[PBEsol] Ti5Se4 (#87), Sr(Ti) center (12-fold site), 1/15 substitution: substitution energy = 3.8 eV
[r2SCAN+rVV10+SOC] Zr3Mo3N4 (#155), Ti(Zr) center, 1/12 substitution: density of states within about 0.4 eV of the Fermi level = 0.484 states/eV per atom
[BEEF-vdW] Cu3HgCo4S8 (#166) (remark: doubtful: it includes the strain energy of another functional's geometry): energy of formation = -0.3 eV/atom
[PBEsol] V2FePt6 (P-62m), (10-10) surface, 12.7 Å film (remark: not the ground state; doubtful): surface energy = 2.4 J/m2
[HSE06] Rb2TiBr4I2 (#12): theoretical smallest direct gap = 2.373 eV
[HSE06] AuAl2, (311) surface slab, ~13 Å thick: theoretical band gap = 0.0 eV
[HSE06] ScPd4Au3 (#139): density of states within about 0.2 eV of the Fermi level = 0.235 states/eV per atom
[r²SCAN] Mg2Pd8Zn (#65), In(Mg) center, 1/6 substitution: substitution energy = 0.0 eV
[WC] Au2Sb (#194), (0001) slab, 17.1 Å slab: density of states within about 0.2 eV of the Fermi level = 0.475 states/eV per atom
[HSE06] CsRbBa2AsSb (#99): lattice constant a = 5.869 Å, lattice constant c = 8.533 Å, density = 3.896 g/cm³, mean distance to the nearest neighbour = 3.421 Å, mean distance from Cs to its nearest neighbour = 3.638 Å, mean distance from Rb to its nearest neighbour = 3.533 Å
[r²SCAN] KTlAu2I4 (#23): theoretical band gap = 2.7 eV
[r²SCAN] Ni3InBi (#187), (11-20) slab, 4.3 Å slab: work function = 4.2 eV
[r2SCAN+rVV10] Ru4RhNi (#156), (11-20) slab, 5.3 Å slab (remark: doubtful: it includes the strain energy of another functional's geometry): surface energy = 3.5 J/m2
[PBEsol] TiMn2Ga5 (#139): bulk modulus = 129 GPa
[AM05] MgCd4Se2Te3 (Cm), neutral Cd vacancy (next to 4 Te), 30-atom cell (remark: doubtful): net spin moment of the cell = 0.309 μB, largest spin moment on one atom = 0.040 μB
[PBEsol] LiO2Cl, freestanding sheet: electron affinity = 1.7 eV
[r²SCAN] Ag7Cu3 (#99): energy of formation = 0.1 eV/atom
[PBEsol] MoNiB2 (Pnma), neutral Ni vacancy, 32-atom cell, from the pure elements: defect formation energy = 1.8 eV
[HSE06] tetragonal BaTiO3, Mg(Ti) center, 12.5% Mg doping: theoretical widest gap near the Fermi level = 3.113 eV, theoretical gap between filled and empty levels = 0.000 eV, net spin moment of the cell = 1.997 μB, largest spin moment on one atom = 0.213 μB; vs lab value: undoped BaTiO3 (tetragonal, P4mm): band gap 3.2 eV (approximate)
[r²SCAN] SrP3 (#12): lattice constant a = 9.192 Å, lattice constant b = 7.337 Å, lattice constant c = 5.750 Å, density = 3.368 g/cm³, mean distance to the nearest neighbour = 2.399 Å, β of the conventional cell = 113.3 °; vs lab value: a = 9.199 Å (quoted crystal data, on the paper's own axes)
[HSEsol] RbBeF3 (P212121), (001) surface, 12.5 Å film (remark: doubtful: it includes the strain energy of another functional's geometry): surface energy = 0.1 J/m2
[r²SCAN] hexagonal InGaO3, P(Ga) center, 25% P doping: lattice constant a = 3.382 Å, lattice constant c = 12.00 Å, mean distance from the doped site to its 5 nearest neighbours = 1.987 Å, change in volume per atom = 2.159 %
[PBEsol] Ru6ZnSi5 (#12), neutral Zn(Si) center (site 2 of 3), 24 atoms/cell: density of states within about 0.4 eV of the Fermi level = 0.478 states/eV per atom
[HSE06] MgInF5 (#15), Pb(In) center, 1/4 substitution: theoretical widest gap near the Fermi level = 3.187 eV, theoretical gap between filled and empty levels = 1.398 eV, net spin moment of the cell = 1 μB, largest spin moment on one atom = 0.253 μB
[LDA] AgCu8Se6 (#148), Te(Se) center, 1/12 substitution (remark: doubtful: it includes the strain energy of another functional's geometry): substitution energy = 0.1 eV
[HSE06] Y6Al2N (#225), (111) slab, 16.4 Å slab: work function = 3.5 eV
[optB88-vdW] ScZrRuIr (#216): density of states within about 0.2 eV of the Fermi level = 0.292 states/eV per atom, shear modulus (Hill average) = 77.33 GPa, Young's modulus (Hill average) = 202.9 GPa, elastic constant C11 = 289.3 GPa, elastic constant C12 = 125.5 GPa, elastic constant C44 = 74.44 GPa
[MS-PBEl] In2Ga5As6Sb (#160), neutral O(i) center, 42-atom cell, μi = μi(pure element) (remark: doubtful: it includes the strain energy of another functional's geometry): defect formation energy = -0.7 eV
[HSE06] FrLi3S2 (P-3m1): onset of strong absorption (10 per μm) = 4.520 eV, reflectance at 589 nm = 7.185 %, refractive index at 589 nm = 1.732, extinction coefficient at 589 nm = 0.000, refractive index at 193 nm = 1.123, extinction coefficient at 193 nm = 0.835
[HSE06] Ga3AlAs2Sb2 (#5), Pb(Ga) center (site 2 of 2), 1/12 substitution (remark: doubtful: it includes the strain energy of another functional's geometry): substitution energy = 1.7 eV
[r²SCAN] Sr2PbZr3F18 (#71): density = 3.141 g/cm³, mean distance to the nearest neighbour = 2.068 Å, lattice constant a = 6.287 Å, lattice constant b = 8.894 Å, lattice constant c = 18.87 Å, mean distance from Sr to its 6 nearest neighbours = 2.421 Å
[PBEsol] Ag5F4Br (#87), (100) slab, 11.7 Å slab: ionization energy = 5.6 eV